Relaxed structures from a DFT study of interstitial Mn in BaTiO3 (P4mm)

They can include metastable forms and reference structures, such as a clean host or a free molecule. Learned potentials proposed many of the starting structures, and made any amorphous part.

A periodic cell (Ba12MnO36Ti12, charge +3, net moment 4 μB), relaxed in DD-RSH-CAM with forces of up to 0.11 eV/Å left:
61
Lattice="-3.972 -7.944 -4.1134 3.972 -7.944 4.1134 -7.944 3.972 4.1134" pbc="T T T"
Ti -6.069 -5.874 -2.217
O -2.025 -11.88 -2.04
O -3.969 -9.79 -2.005
O -5.829 -7.941 -1.989
Mn -3.978 -7.943 -2.009
O -2.131 -7.939 -1.983
O -3.977 -6.095 -1.969
O -7.917 -5.985 -2.024
O -2.037 -4.003 -2.032
Ba -7.972 -3.971 -0.061
Ba -3.99 -11.852 -0.031
Ba -0.071 -7.932 -0.035
Ba -3.994 -4.032 -0.025
O -1.995 -13.892 0.132
O -9.931 -5.959 0.111
O -1.996 -1.994 0.129
O -5.936 -9.892 0.169
O -2.004 -9.925 0.229
O -5.974 -5.954 0.226
O -2 -5.952 0.228
O -5.952 -2.015 0.16
Ba -3.975 -7.912 0.593
Ti -5.999 -9.945 1.938
Ti -9.858 -6.047 1.878
Ti -2.091 -2.072 1.904
Ti -5.981 -2.003 1.929
Ti -9.867 -1.898 1.892
Ti -1.975 -9.957 1.993
O 1.934 -7.942 2.023
Ti -5.999 -5.905 1.998
Ti -1.932 -5.934 2.004
O -1.964 -11.954 2.13
O -5.952 -11.91 2.067
O 0.004 -9.957 2.127
O -8.004 -5.92 2.117
O 0.01 -5.926 2.107
O -5.984 -3.941 2.144
O -1.951 -3.924 2.127
O -7.988 -1.997 2.084
O -3.951 -1.968 2.099
O -5.96 0.005 2.074
O -3.958 -9.94 2.17
O -5.991 -7.931 2.167
O -1.958 -7.933 2.182
O -3.986 -5.922 2.184
Ba -7.977 -7.965 4.038
Ba -3.996 -3.974 4.035
Ba -7.968 0.022 4.03
Ba 0 -7.952 4.055
Ba -3.98 -7.929 4.116
Ba -3.938 -0.009 4.061
O -5.996 -9.946 4.247
O -6.035 -5.965 4.233
O -1.949 -5.947 4.224
O -5.998 -1.948 4.216
Ti -6.065 -5.969 5.995
Ti -2.005 -6.019 5.996
Ti -6.025 -1.972 5.98
O -3.968 -5.987 6.136
O -3.998 -1.972 6.163
Ba -4.019 -4.001 7.694

A periodic cell (Ba12MnO36Ti12, charge +1, net moment 4 μB), relaxed in DD-RSH-CAM:
61
Lattice="-3.972 -7.944 -4.1134 3.972 -7.944 4.1134 -7.944 3.972 4.1134" pbc="T T T"
Ti -6.015 -5.899 -2.22
O -3.935 -9.838 -2.013
Mn -3.967 -7.951 -2.016
O -2.084 -7.955 -1.997
O -5.853 -7.944 -2.014
O -3.982 -6.063 -1.97
O -7.889 -5.959 -2.024
O -2.042 -3.996 -2.045
Ba -7.871 -7.95 -0.063
Ba -3.956 -11.836 -0.023
Ba -0.088 -7.943 -0.037
Ba -7.944 -3.965 -0.047
Ba -3.983 -4.037 -0.019
O -1.985 -13.882 0.119
O -9.912 -5.957 0.085
O -5.924 -2.028 0.085
O -1.967 -2.007 0.097
O -5.912 -9.901 0.178
O -5.96 -5.98 0.231
O -1.985 -5.945 0.244
O -1.98 -9.937 0.267
Ba -3.944 -7.919 0.6
Ti -9.879 -6.027 1.854
Ti -2.041 -2.049 1.892
Ti -9.887 -1.936 1.878
Ti -5.967 -9.929 1.957
Ti -6 -5.887 2.016
Ti -1.928 -5.918 2.024
O 1.952 -3.944 2.05
Ti -5.957 -1.99 1.962
O -1.938 -11.967 2.139
O -5.933 -11.902 2.068
Ti -1.94 -9.96 2.059
O 0.027 -9.96 2.131
O -8.007 -5.96 2.113
O 0.04 -5.923 2.099
O -1.913 -3.936 2.126
O -8.067 -1.998 2.083
O -3.851 -1.979 2.099
O -5.934 0.108 2.069
O -3.953 -9.958 2.189
O -5.982 -7.989 2.19
O -1.919 -7.935 2.204
O -3.933 -5.926 2.213
O -5.987 -4.063 2.16
Ba -7.981 -7.965 4.036
Ba -3.967 -3.967 4.03
Ba -7.967 0.021 4.012
Ba 0.027 -7.961 4.059
Ba -3.946 -7.947 4.127
O -6.004 -9.952 4.217
O -6.029 -5.993 4.218
O -1.915 -5.922 4.21
O -5.993 -1.945 4.168
Ti -6.028 -5.993 5.991
Ti -1.956 -6.006 6
Ti -6.012 -1.969 5.957
O -3.992 -5.987 6.105
O -6.016 -3.96 6.101
O -4.015 -1.963 6.131
Ba -4.013 -3.989 7.674

A periodic cell (Ba12MnO36Ti12, charge +2, net moment 5 μB), relaxed in HSE06:
61
Lattice="-3.972 -7.944 -4.1134 3.972 -7.944 4.1134 -7.944 3.972 4.1134" pbc="T T T"
Ti -6.051 -5.896 -2.208
O -1.993 -11.901 -2.03
O -3.963 -9.944 -2.016
O -5.982 -7.94 -1.999
Mn -3.984 -7.95 -2.036
O -1.98 -7.936 -1.989
O -7.931 -5.952 -2.02
O -3.973 -5.948 -1.976
O -2.001 -3.981 -2.023
Ba -3.987 -11.859 -0.037
Ba -0.07 -7.932 -0.035
Ba -7.979 -3.973 -0.044
Ba -3.993 -4.027 -0.028
O -1.995 -13.894 0.126
O -9.929 -5.959 0.106
O -5.955 -2.012 0.15
O -1.997 -1.992 0.122
O -5.933 -9.891 0.156
O -2.007 -9.922 0.215
O -5.972 -5.96 0.212
O -2 -5.952 0.216
Ba -3.97 -7.905 0.556
Ti -5.993 -9.932 1.939
Ti -9.884 -6.028 1.888
Ti -5.985 -1.998 1.934
Ti -2.076 -2.049 1.912
Ti -9.895 -1.927 1.902
Ti -1.99 -9.963 1.994
O 1.937 -7.941 2.033
Ti -6.008 -5.909 1.998
Ti -1.941 -5.928 2.006
O -5.951 -11.908 2.071
O -1.991 -11.934 2.134
O 0.005 -9.961 2.127
O -7.986 -5.956 2.123
O 0.008 -5.921 2.108
O -5.997 -3.952 2.145
O -1.986 -3.942 2.132
O -7.968 -1.966 2.089
O -3.967 -1.999 2.105
O -5.944 0.01 2.077
O -3.965 -9.934 2.17
O -5.984 -7.95 2.168
O -1.962 -7.933 2.184
O -3.992 -5.93 2.188
Ba -3.999 -3.974 4.039
Ba -7.967 0.029 4.044
Ba -7.979 -7.971 4.056
Ba 0.004 -7.952 4.064
Ba -3.982 -7.931 4.122
Ba -3.946 -0.003 4.056
O -5.994 -9.944 4.24
O -6.029 -5.967 4.227
O -1.95 -5.945 4.216
O -5.997 -1.951 4.209
Ti -6.061 -5.98 6.006
Ti -1.993 -6.005 6.003
Ti -6.017 -1.961 5.987
O -3.958 -5.981 6.14
O -3.994 -1.977 6.163
Ba -4.014 -3.998 7.695

A periodic cell (Ba12MnO36Ti12, charge +1, net moment 4 μB), relaxed in HSE06 with forces of up to 0.17 eV/Å left:
61
Lattice="-3.972 -7.944 -4.1134 3.972 -7.944 4.1134 -7.944 3.972 4.1134" pbc="T T T"
Ti -6.039 -5.899 -2.203
Mn -3.89 -7.865 -2.07
O -1.992 -11.912 -2.017
O -3.953 -9.91 -2.01
O -5.933 -7.953 -1.993
O -1.922 -8.028 -1.975
O -7.938 -5.958 -2.009
O -4.07 -5.901 -1.96
Ba -0.065 -7.939 -0.019
Ba -7.995 -3.965 -0.035
Ba -4.012 -4.002 -0.022
O -2.008 -13.898 0.124
O -9.936 -5.97 0.112
O -5.939 -2.004 0.137
O -1.986 -1.97 0.102
O -5.931 -9.901 0.176
O -2.014 -9.931 0.209
O -5.975 -5.97 0.216
O -2.01 -5.963 0.152
Ba -4.025 -7.939 0.533
Ti -9.92 -6.02 1.898
Ti -9.936 -1.973 1.946
Ti -6.036 -1.988 1.941
Ti -2.07 -2.02 1.908
Ti -2.001 -9.964 1.995
Ti -6.018 -9.94 1.978
O 1.944 -7.902 2.025
Ti -6.067 -5.908 2.006
Ti -2.001 -5.928 1.976
O -5.945 -11.92 2.074
O -2.026 -11.923 2.133
O 1.969 -11.84 2.092
O -7.948 -9.921 2.054
O -0.006 -9.934 2.114
O -7.954 -5.988 2.129
O 0.015 -5.92 2.076
O -5.965 -3.975 2.141
O -1.961 -3.948 2.104
O -7.877 -1.962 2.092
O -3.917 -1.988 2.105
O -5.921 0.018 2.068
O -3.956 -9.928 2.175
O -5.967 -7.956 2.18
O -1.974 -7.927 2.154
O -3.925 -5.939 2.167
Ba -3.991 -3.97 4.027
Ba -7.973 0.027 4.037
Ba -7.977 -7.986 4.07
Ba -4.005 -7.949 4.137
Ba -0.01 -7.948 4.052
Ba -0.025 -3.918 4.068
Ba -3.957 -0.003 4.054
O -6.024 -9.98 4.214
O -6.014 -5.954 4.205
O -1.935 -5.947 4.2
O -5.977 -1.944 4.189
Ti -6.065 -6.03 6.005
Ti -1.987 -6.006 5.993
Ti -6.047 -1.967 5.98
O -3.937 -5.967 6.13
Ba -4.042 -4.016 7.689

A periodic cell (Ba12MnO36Ti12, charge +2, net moment 3 μB), relaxed in DD-RSH-CAM with forces of up to 0.11 eV/Å left:
61
Lattice="-3.972 -7.944 -4.1134 3.972 -7.944 4.1134 -7.944 3.972 4.1134" pbc="T T T"
Ti -6.043 -5.901 -2.22
O -2.019 -11.88 -2.041
O -3.97 -9.833 -2.015
O -5.872 -7.943 -2
Mn -3.981 -7.944 -2.01
O -2.091 -7.939 -1.994
O -3.978 -6.054 -1.981
O -7.917 -5.981 -2.025
O -2.028 -4.003 -2.034
Ba -7.975 -3.975 -0.055
Ba -3.983 -11.843 -0.032
Ba -0.084 -7.929 -0.036
Ba -3.99 -4.04 -0.026
O -2.002 -13.883 0.126
O -9.924 -5.965 0.104
O -2.003 -2.003 0.122
O -5.939 -9.897 0.177
O -1.995 -9.935 0.241
O -5.981 -5.946 0.236
O -1.99 -5.94 0.239
O -5.952 -2.018 0.16
Ba -3.966 -7.911 0.592
Ti -5.995 -9.938 1.941
Ti -9.889 -6.023 1.874
Ti -5.983 -1.998 1.934
Ti -2.066 -2.046 1.901
Ti -9.898 -1.93 1.888
Ti -1.971 -9.967 2.004
O 1.918 -7.94 2.009
Ti -6.013 -5.904 2.004
Ti -1.935 -5.922 2.013
O -1.97 -11.956 2.137
O -5.943 -11.919 2.057
O 0.005 -9.968 2.131
O -8.005 -5.926 2.121
O 0.01 -5.914 2.111
O -1.959 -3.924 2.136
O -7.985 -1.986 2.083
O -3.953 -1.978 2.101
O -5.953 0.001 2.072
O -3.961 -9.949 2.18
O -5.997 -7.938 2.175
O -1.946 -7.934 2.195
O -3.985 -5.907 2.199
O -5.99 -3.944 2.152
Ba -7.984 -7.97 4.04
Ba -3.996 -3.966 4.04
Ba -7.969 0.029 4.033
Ba 0.012 -7.953 4.057
Ba -3.979 -7.932 4.12
Ba -3.933 -0.004 4.058
O -5.99 -9.94 4.239
O -6.039 -5.972 4.23
O -1.943 -5.95 4.224
O -6.004 -1.942 4.209
Ti -6.059 -5.982 5.995
Ti -1.992 -6.009 5.996
Ti -6.025 -1.962 5.977
O -3.967 -6.005 6.123
O -4.003 -1.961 6.151
Ba -4.018 -3.997 7.677

A periodic cell (Ba12MnO36Ti12, charge +2, net moment 5 μB), relaxed in DD-RSH-CAM:
61
Lattice="-3.972 -7.944 -4.1134 3.972 -7.944 4.1134 -7.944 3.972 4.1134" pbc="T T T"
Ti -6.054 -5.892 -2.213
O -1.993 -11.902 -2.033
O -3.963 -9.939 -2.02
O -5.977 -7.941 -2.004
Mn -3.983 -7.948 -2.03
O -1.986 -7.936 -1.998
O -7.931 -5.953 -2.021
O -3.972 -5.952 -1.985
O -1.998 -3.981 -2.031
Ba -3.989 -11.851 -0.036
Ba -0.074 -7.93 -0.037
Ba -7.98 -3.971 -0.049
Ba -3.995 -4.034 -0.034
O -1.997 -13.889 0.133
O -9.925 -5.963 0.112
O -2.001 -1.997 0.127
O -5.934 -9.892 0.167
O -2.007 -9.923 0.231
O -5.973 -5.96 0.226
O -2.001 -5.951 0.232
O -5.954 -2.013 0.158
Ba -3.967 -7.903 0.567
Ti -5.993 -9.933 1.939
Ti -9.882 -6.034 1.883
Ti -2.08 -2.053 1.907
Ti -5.984 -1.998 1.932
Ti -9.891 -1.924 1.898
Ti -1.985 -9.965 1.998
O 1.938 -7.941 2.031
Ti -6.015 -5.909 2.001
Ti -1.94 -5.926 2.01
O -5.955 -11.908 2.069
O -1.994 -11.935 2.131
O 0.006 -9.964 2.124
O -7.988 -5.957 2.12
O 0.009 -5.918 2.11
O -6 -3.952 2.14
O -1.991 -3.942 2.133
O -7.968 -1.961 2.085
O -3.968 -2.003 2.101
O -5.943 0.011 2.075
O -3.964 -9.928 2.171
O -5.98 -7.95 2.168
O -1.966 -7.933 2.187
O -3.994 -5.931 2.188
Ba -7.978 -7.972 4.048
Ba -4.004 -3.975 4.032
Ba -7.968 0.031 4.045
Ba 0.008 -7.954 4.062
Ba -3.975 -7.925 4.124
Ba -3.94 -0.008 4.055
O -5.99 -9.939 4.246
O -6.03 -5.968 4.231
O -1.948 -5.945 4.221
O -5.998 -1.95 4.214
Ti -6.061 -5.981 6
Ti -1.986 -6.004 5.999
Ti -6.021 -1.959 5.982
O -3.955 -5.983 6.138
O -3.994 -1.98 6.163
Ba -4.016 -3.999 7.692

A periodic cell (Ba12MnO36Ti12, charge +1, net moment 2 μB), relaxed in DD-RSH-CAM with forces of up to 0.15 eV/Å left:
61
Lattice="-3.972 -7.944 -4.1134 3.972 -7.944 4.1134 -7.944 3.972 4.1134" pbc="T T T"
Ti -6.037 -5.902 -2.227
O -2.011 -11.878 -2.031
O -3.963 -9.851 -2.03
O -5.877 -7.963 -2.009
Mn -3.982 -7.957 -2.015
O -2.089 -8.024 -1.982
O -4.065 -6.065 -1.963
O -7.911 -5.981 -2.014
Ba -7.988 -3.968 -0.06
Ba -3.994 -11.839 -0.031
Ba -0.088 -7.932 -0.024
Ba -4.01 -4.032 -0.025
O -2.013 -13.88 0.115
O -9.921 -5.981 0.099
O -5.927 -2.021 0.142
O -1.998 -1.991 0.097
O -5.927 -9.896 0.2
O -1.998 -9.94 0.238
O -1.993 -5.941 0.185
O -5.985 -5.954 0.253
Ba -4 -7.917 0.592
Ti -9.915 -6.023 1.871
Ti -9.947 -1.981 1.913
Ti -6.036 -1.99 1.94
Ti -2.08 -2.045 1.888
Ti -1.99 -9.964 2.008
O -7.95 -9.896 2.041
Ti -6.022 -9.932 1.993
O 1.921 -7.882 2.007
Ti -6.072 -5.895 2.026
Ti -1.983 -5.919 1.993
O -1.971 -11.952 2.137
O -5.926 -11.923 2.059
O 1.951 -11.832 2.073
O -0.002 -9.934 2.12
O -7.982 -5.931 2.128
O 0.021 -5.903 2.081
O -5.962 -3.968 2.149
O -1.944 -3.928 2.116
O -7.869 -1.977 2.076
O -3.909 -1.984 2.102
O -5.918 0.015 2.057
O -3.93 -9.946 2.193
O -5.992 -7.931 2.198
O -1.944 -7.92 2.176
O -3.907 -5.904 2.193
Ba -7.987 -7.978 4.05
Ba 0 -7.95 4.048
Ba -3.995 -3.961 4.046
Ba -7.978 0.019 4.013
Ba -4 -7.946 4.13
Ba -3.935 -0.016 4.054
O -6.005 -9.963 4.175
O -6.029 -5.946 4.212
O -1.919 -5.942 4.203
O -5.983 -1.931 4.192
Ti -6.074 -6.031 6.005
Ti -1.989 -6.007 5.986
Ti -6.055 -1.977 5.976
O -3.922 -5.988 6.109
Ba -4.028 -3.998 7.666

A periodic cell (Ba12MnO36Ti12, charge +1, net moment 4 μB), relaxed in DD-RSH-CAM:
61
Lattice="-3.972 -7.944 -4.1134 3.972 -7.944 4.1134 -7.944 3.972 4.1134" pbc="T T T"
Ti -6.044 -5.889 -2.218
O -1.989 -11.902 -2.022
O -3.956 -9.928 -2.033
O -5.953 -7.959 -2.012
O -1.954 -8.042 -1.989
Mn -3.933 -7.906 -2.04
O -7.932 -5.958 -2.01
O -4.083 -5.929 -1.973
Ba -0.072 -7.944 -0.025
Ba -7.994 -3.966 -0.046
Ba -4.021 -4.019 -0.029
O -2.017 -13.883 0.121
O -9.922 -5.984 0.105
O -5.932 -2.011 0.141
O -1.994 -1.978 0.096
O -5.925 -9.896 0.2
O -2.014 -9.933 0.231
O -5.979 -5.971 0.242
O -2.008 -5.956 0.164
Ba -4.015 -7.931 0.562
Ti -9.907 -6.033 1.881
Ti -9.928 -1.966 1.936
Ti -6.027 -1.99 1.939
Ti -2.079 -2.034 1.889
Ti -2.006 -9.965 2.005
Ti -6.023 -9.938 1.998
O 1.943 -7.882 2.025
Ti -6.067 -5.906 2.02
Ti -1.993 -5.927 1.978
O -5.943 -11.919 2.074
O -2.016 -11.925 2.131
O 1.972 -11.821 2.084
O -7.946 -9.916 2.055
O -0.002 -9.932 2.114
O -7.961 -5.981 2.127
O 0.014 -5.913 2.072
O -5.969 -3.975 2.137
O -1.973 -3.944 2.101
O -7.858 -1.962 2.087
O -3.918 -2.001 2.1
O -5.916 0.019 2.062
O -3.943 -9.921 2.189
O -5.966 -7.946 2.194
O -1.969 -7.919 2.161
O -3.923 -5.934 2.173
Ba -3.996 -3.969 4.029
Ba -7.969 0.028 4.036
Ba -7.981 -7.984 4.06
Ba -3.994 -7.94 4.14
Ba -0.007 -7.947 4.051
Ba -0.032 -3.905 4.07
Ba -3.941 -0.019 4.051
O -6.015 -9.972 4.194
O -6.018 -5.947 4.215
O -1.931 -5.941 4.203
O -5.976 -1.94 4.195
Ti -6.075 -6.026 6.01
Ti -1.98 -6.001 5.99
Ti -6.051 -1.973 5.978
O -3.923 -5.969 6.126
Ba -4.033 -4.01 7.683

A periodic cell (Ba12MnO36Ti12, charge +3, atomic moments summing to 3.9 μB), relaxed in HSE06 with forces of up to 0.12 eV/Å left:
61
Lattice="-3.972 -7.944 -4.1134 3.972 -7.944 4.1134 -7.944 3.972 4.1134" pbc="T T T"
Ti -6.067 -5.878 -2.201
O -2.024 -11.882 -2.034
O -3.971 -9.791 -1.995
O -5.83 -7.942 -1.979
Mn -3.977 -7.942 -2.009
O -2.127 -7.94 -1.972
O -3.978 -6.092 -1.961
O -7.919 -5.984 -2.023
O -2.032 -4.001 -2.024
Ba -3.991 -11.86 -0.025
Ba -0.066 -7.933 -0.028
Ba -7.976 -3.972 -0.045
Ba -3.995 -4.026 -0.024
O -1.99 -13.901 0.125
O -5.935 -9.893 0.146
O -9.938 -5.951 0.108
O -5.955 -2.01 0.144
O -1.99 -1.984 0.119
O -2.006 -9.923 0.204
O -5.971 -5.957 0.199
O -2 -5.954 0.201
Ba -3.977 -7.919 0.566
Ti -5.998 -9.945 1.938
Ti -9.862 -6.045 1.897
Ti -2.087 -2.068 1.915
Ti -5.983 -2.001 1.933
Ti -9.871 -1.901 1.913
Ti -1.978 -9.954 1.994
O 1.935 -7.939 2.018
Ti -5.996 -5.912 1.994
Ti -1.941 -5.94 2
O -1.965 -11.951 2.127
O -5.95 -11.912 2.059
O 0.003 -9.958 2.122
O -8 -5.922 2.114
O 0.006 -5.924 2.103
O -5.982 -3.943 2.136
O -1.956 -3.929 2.119
O -7.984 -1.994 2.089
O -3.954 -1.97 2.094
O -5.958 0.003 2.08
O -3.96 -9.943 2.174
O -5.991 -7.93 2.17
O -1.957 -7.935 2.183
O -3.983 -5.919 2.181
Ba -3.996 -3.971 4.042
Ba -7.976 -7.969 4.054
Ba 0.007 -7.951 4.066
Ba -3.982 -7.931 4.127
Ba -7.965 0.031 4.051
Ba -3.943 -0.007 4.069
O -6 -9.95 4.246
O -6.028 -5.965 4.219
O -1.954 -5.951 4.211
O -5.998 -1.948 4.2
Ti -6.056 -5.966 6.001
Ti -2.009 -6.015 6.002
Ti -6.024 -1.974 5.984
O -3.971 -5.99 6.134
O -3.997 -1.967 6.154
Ba -4.012 -3.993 7.711

A periodic cell (Ba12MnO36Ti12, charge +2, atomic moments summing to 2.9 μB), relaxed in HSE06 with forces of up to 0.23 eV/Å left:
61
Lattice="-3.972 -7.944 -4.1134 3.972 -7.944 4.1134 -7.944 3.972 4.1134" pbc="T T T"
Ti -6.04 -5.905 -2.207
O -2.021 -11.881 -2.037
O -3.972 -9.838 -2.002
O -5.877 -7.943 -1.987
Mn -3.98 -7.944 -2.008
O -2.085 -7.94 -1.979
O -7.919 -5.982 -2.024
O -3.98 -6.049 -1.969
O -2.029 -4.002 -2.028
Ba -3.982 -11.851 -0.024
Ba -0.076 -7.931 -0.027
Ba -7.975 -3.978 -0.043
Ba -3.99 -4.031 -0.019
O -1.997 -13.892 0.115
O -9.933 -5.957 0.094
O -5.953 -2.014 0.145
O -1.997 -1.994 0.109
O -5.938 -9.896 0.154
O -1.997 -9.932 0.217
O -5.977 -5.949 0.212
O -1.993 -5.943 0.212
Ba -3.969 -7.917 0.574
Ti -5.993 -9.936 1.942
Ti -9.893 -6.019 1.887
Ti -5.984 -1.997 1.94
Ti -2.061 -2.041 1.911
Ti -9.903 -1.935 1.903
O -5.935 -11.92 2.049
Ti -1.975 -9.963 2.005
O 1.913 -7.938 2.004
Ti -6.007 -5.91 2.004
Ti -1.942 -5.928 2.011
O -1.969 -11.954 2.134
O 0.003 -9.968 2.129
O -8.002 -5.925 2.119
O 0.008 -5.913 2.108
O -5.988 -3.945 2.147
O -1.959 -3.926 2.129
O -7.984 -1.988 2.085
O -3.954 -1.977 2.097
O -5.953 0 2.077
O -3.962 -9.954 2.183
O -6 -7.936 2.179
O -1.941 -7.936 2.195
O -3.983 -5.903 2.196
Ba -3.993 -3.961 4.048
Ba -7.969 0.03 4.046
Ba -7.984 -7.969 4.053
Ba 0.015 -7.952 4.067
Ba -3.982 -7.937 4.123
Ba -3.939 0 4.068
O -5.997 -9.947 4.231
O -6.033 -5.97 4.218
O -1.946 -5.951 4.21
O -6.003 -1.942 4.194
Ti -6.053 -5.979 6.004
Ti -1.996 -6.007 6.003
Ti -6.023 -1.965 5.983
O -3.97 -6.011 6.12
O -4.003 -1.953 6.143
Ba -4.014 -3.992 7.69

A periodic cell (Ba12MnO36Ti12, charge +1, atomic moments summing to 2 μB), relaxed in HSE06 with forces of up to 0.12 eV/Å left:
61
Lattice="-3.972 -7.944 -4.1134 3.972 -7.944 4.1134 -7.944 3.972 4.1134" pbc="T T T"
Ti -6.012 -5.901 -2.209
O -3.945 -9.839 -2.003
Mn -3.97 -7.95 -2.019
O -2.081 -7.955 -1.984
O -5.86 -7.942 -2.001
O -3.982 -6.06 -1.963
O -7.897 -5.965 -2.023
O -2.04 -3.995 -2.037
Ba -3.962 -11.848 -0.02
Ba -7.88 -7.944 -0.045
Ba -0.07 -7.941 -0.027
Ba -7.945 -3.969 -0.037
Ba -3.98 -4.021 -0.016
O -1.981 -13.892 0.106
O -5.918 -9.9 0.148
O -9.922 -5.951 0.075
O -5.931 -2.023 0.1
O -1.971 -1.996 0.092
O -1.982 -9.935 0.226
O -5.956 -5.97 0.204
O -1.985 -5.946 0.209
Ba -3.951 -7.919 0.585
Ti -9.877 -6.025 1.873
Ti -2.047 -2.042 1.908
Ti -9.877 -1.942 1.898
Ti -1.939 -9.954 2.036
Ti -5.957 -9.931 1.953
Ti -5.983 -5.881 2.013
Ti -1.931 -5.921 2.016
Ti -5.956 -1.99 1.963
O -1.942 -11.96 2.132
O -5.925 -11.904 2.056
O 0.016 -9.962 2.127
O -8.004 -5.953 2.111
O 0.033 -5.923 2.101
O -1.922 -3.944 2.12
O 1.952 -3.945 2.06
O -8.038 -1.997 2.088
O -3.882 -1.978 2.098
O -5.937 0.073 2.075
O -3.953 -9.964 2.183
O -5.986 -7.985 2.188
O -1.918 -7.943 2.197
O -3.937 -5.917 2.205
O -5.981 -4.033 2.151
Ba -3.962 -3.963 4.049
Ba -7.96 0.028 4.037
Ba -7.969 -7.967 4.051
Ba -3.949 -7.951 4.127
Ba 0.028 -7.96 4.066
O -6 -9.959 4.216
O -6.021 -5.984 4.204
O -1.924 -5.936 4.204
O -5.991 -1.946 4.161
Ti -6.014 -5.994 5.997
Ti -1.957 -6.018 6.014
Ti -6.003 -1.976 5.966
O -4.006 -6 6.109
O -6.021 -3.96 6.103
O -4.016 -1.953 6.13
Ba -4.003 -3.989 7.682

A periodic cell (Ba12MnO36Ti12, charge +1), relaxed in HSE06 with forces of up to 0.17 eV/Å left:
61
Lattice="-3.972 -7.944 -4.1134 3.972 -7.944 4.1134 -7.944 3.972 4.1134" pbc="T T T"
Ti -6.021 -5.938 -2.198
O -2.017 -11.899 -2.039
O -3.952 -9.84 -1.989
O -5.802 -7.931 -1.982
Mn -3.82 -7.89 -2.046
O -7.908 -5.995 -2.02
O -3.993 -5.969 -1.963
O -2.024 -3.959 -2.035
Ba -7.976 -3.982 -0.064
Ba -3.982 -11.874 -0.024
Ba -0.063 -7.932 0.004
Ba -4.003 -4.006 -0.005
O -1.992 -13.906 0.116
O -9.952 -5.949 0.1
O -5.95 -2.012 0.142
O -1.985 -1.978 0.105
O -5.939 -9.903 0.153
O -2.009 -9.924 0.195
O -5.976 -5.958 0.215
O -2.006 -5.96 0.178
Ba -4.015 -7.917 0.542
Ti -9.971 -5.955 1.899
Ti -10 -2.034 1.923
Ti -2.052 -1.997 1.922
O -5.936 -11.927 2.049
Ti -1.999 -9.96 1.995
Ti -6.02 -9.938 1.951
O 1.902 -7.927 1.994
Ti -6.078 -5.908 2.018
Ti -1.997 -5.92 1.997
Ti -6.049 -1.987 1.952
O -1.98 -11.944 2.128
O -0.008 -9.964 2.114
O -7.951 -5.963 2.121
O 0.011 -5.918 2.092
O -9.855 -3.986 2.114
O -5.974 -3.953 2.144
O -1.943 -3.924 2.113
O -7.927 -1.962 2.081
O -3.91 -1.951 2.102
O -5.936 0.015 2.077
O -3.963 -9.961 2.175
O -6 -7.96 2.189
O -1.954 -7.944 2.178
O -3.924 -5.904 2.194
Ba -8.005 -7.968 4.049
Ba -4.003 -3.958 4.046
Ba -7.996 0.013 4.029
Ba -4.007 -7.959 4.122
Ba -0.004 -7.957 4.051
Ba -3.968 0.004 4.075
O -6.022 -9.974 4.235
O -6.024 -5.974 4.205
O -1.935 -5.952 4.202
O -5.997 -1.939 4.183
Ti -6.063 -6.028 6.007
Ti -2.007 -6.005 5.997
Ti -6.049 -1.945 5.987
O -3.955 -6.012 6.108
O -3.986 -1.957 6.141
Ba -4.056 -4.004 7.681

A periodic cell (Ba12MnO36Ti12, charge +3, atomic moments summing to 3.9 μB), relaxed in DD-RSH-CAM with forces of up to 0.11 eV/Å left:
61
Lattice="-3.972 -7.944 -4.1134 3.972 -7.944 4.1134 -7.944 3.972 4.1134" pbc="T T T"
Ti -6.073 -5.878 -2.212
O -2.021 -11.884 -2.044
O -3.97 -9.794 -1.991
O -5.834 -7.938 -1.976
Mn -3.981 -7.943 -2.01
O -2.129 -7.943 -1.99
O -3.984 -6.091 -1.977
O -7.924 -5.984 -2.031
O -2.032 -3.998 -2.031
Ba -7.97 -3.976 -0.05
Ba -3.989 -11.855 -0.027
Ba -0.073 -7.934 -0.034
Ba -3.996 -4.029 -0.019
O -2.005 -13.906 0.122
O -9.943 -5.964 0.1
O -1.988 -1.982 0.133
O -5.93 -9.881 0.172
O -2.006 -9.927 0.211
O -5.975 -5.965 0.215
O -1.993 -5.946 0.216
O -5.962 -2.023 0.156
Ba -3.974 -7.91 0.587
Ti -9.861 -6.049 1.884
Ti -2.088 -2.068 1.918
Ti -5.982 -2.004 1.938
Ti -9.866 -1.896 1.904
Ti -1.976 -9.957 1.993
Ti -5.995 -9.94 1.951
O 1.927 -7.944 2.005
Ti -5.998 -5.91 2.004
Ti -1.932 -5.933 2.01
O -1.965 -11.952 2.13
O -5.95 -11.913 2.059
O 0.001 -9.963 2.121
O -8.002 -5.923 2.113
O 0.014 -5.915 2.102
O -5.994 -3.946 2.141
O -1.955 -3.923 2.13
O -7.985 -1.993 2.091
O -3.95 -1.966 2.106
O -5.952 0.006 2.066
O -3.952 -9.939 2.174
O -5.986 -7.93 2.184
O -1.949 -7.932 2.182
O -3.983 -5.917 2.184
Ba -3.994 -3.972 4.041
Ba -7.97 0.024 4.041
Ba -7.983 -7.967 4.051
Ba 0.002 -7.957 4.06
Ba -3.976 -7.932 4.119
Ba -3.942 -0.006 4.065
O -5.987 -9.943 4.246
O -6.035 -5.967 4.218
O -1.945 -5.946 4.211
O -5.988 -1.942 4.202
Ti -6.061 -5.97 5.992
Ti -2.006 -6.018 5.997
Ti -6.024 -1.971 5.981
O -3.976 -5.994 6.122
O -4 -1.965 6.164
Ba -4.021 -4.003 7.697
